NbPdSi in Pnma, +1% uniaxial deformation along [100]
functional: PET-MAD-S 1.6 (machine-learned potential)
cell volume per atom: 15.1 Å³/atom

CoAl6 in R-3m
functional: EAM (force field)
cell volume per atom: 15.8 Å³/atom

AgBi2Ca in P4/nmm
functional: DFT-PBEsol
cell volume per atom: 26.1 Å³/atom

Mn3N in P6_322
functional: MACE-MPA-0 (machine-learned potential)
cell volume per atom: 9.8 Å³/atom

O9Pb3RuTiZr in Amm2, biaxial ε∥ = -1.2%, (100) plane
functional: MACE-MPA-0 (machine-learned potential)
cell volume per atom: 13.5 Å³/atom

CsIn3 in I-4m2
functional: DFT-r2SCAN
cell volume per atom: 36.0 Å³/atom
observed: volume = 34.77 Å³/atom (diffraction)

C2H4Sb4 in Cc, under 4.5 GPa
functional: r2SCAN+D3(BJ)
cell volume per atom: 15.2 Å³/atom

BiGeSe2Y4 in Imma, biaxial ε∥ = -1%, (001) plane
functional: DFT-r2SCAN
cell volume per atom: 26.0 Å³/atom